Computed values

* CsSmSiS4 [P212121]: HSE06 (remark: 4f levels left out) computed band gap 3.9 eV
* low-temperature argyrodite Cu8GeS6: HSE06 computed band gap 1.8 eV
* K2Sn2S3 [I213]: DD-RSH-CAM with spin-orbit coupling computed band gap 1.7 eV
* monoclinic Bi32Ca15O64Sr [C2/m]: HSE06 computed band gap 2.9 eV
* FeAlSi [I4mm]: r2SCAN computed band gap 0.0 eV
* orthorhombic BaIn2 [Imma], no spin: r2SCAN computed band gap 0.0 eV
* Sr4CuZnW2O12 [P4/m]: r2SCAN computed band gap 0.3 eV
* tetragonal Al2Cr3Mn [P4mm], no spin: r2SCAN computed band gap 0.0 eV
* orthorhombic F4Na2Ni [Pbam]: HSE06 computed band gap 6.2 eV
* triclinic BaGa2S6Si [P1]: HSE06 computed band gap 3.8 eV [experimental value: BaGa2S6Si (alloy, R3): band gap 3.75 eV]
* monoclinic In5Se7Tl [P2_1/m]: G0W0 with spin-orbit coupling computed band gap 0.9 eV
* monoclinic BiS6Y3 [P2_1/m]: HSE06 computed band gap 2.0 eV
* Pt32N [Pm-3m], no spin: r2SCAN computed band gap 0.0 eV
* tetragonal La7Ni16 [I-42m]: r2SCAN computed band gap 0.0 eV
* Tm6NpO12 [R-3]: r2SCAN (remark: 4f levels left out) computed band gap 2.2 eV
* rhombohedral SeTeZn2 [R3m]: G0W0 with spin-orbit coupling computed band gap 1.6 eV [experimental value: ZnSe0.5Te0.5 (alloy, F-43m): band gap 2.3 eV]